{"formula": "MgSc₂Te₄", "sg": "Fd3̄m", "xc": "r2SCAN+rVV10", "formation energy from the elements [eV per atom]": -1.32}
{"formula": "Bi₂Cu(SeO₃)₄", "sg": "P2₁/c", "xc": "r²SCAN", "formation energy from the elements [eV per atom]": -0.98}
{"formula": "NaGdSe₂", "sg": "R3̄m", "xc": "r2SCAN+rVV10", "formation energy from the elements [eV per atom]": -1.96}
{"formula": "BaCeO₃", "sg": "Imma", "xc": "r²SCAN", "formation energy from the elements [eV per atom]": -3.43, "measured": "BaCeO3 (Pnma): formation enthalpy = -1690 kJ/mol (298.15 K, solution calorimetry in HCl + KI)"}
{"formula": "AgCr₂S₄", "sg": "Fd3̄m", "xc": "r²SCAN", "formation energy from the elements [eV per atom]": -0.79}
{"formula": "ScSnF₇", "sg": "P2₁", "xc": "r²SCAN", "formation energy from the elements [eV per atom]": -3.38}
{"formula": "Ca₂TaN₃", "sg": "Cmc2₁", "xc": "r²SCAN", "formation energy from the elements [eV per atom]": -1.48}
{"formula": "YbCuAl", "sg": "P6̄2m", "xc": "r²SCAN", "formation energy from the elements [eV per atom]": -0.39}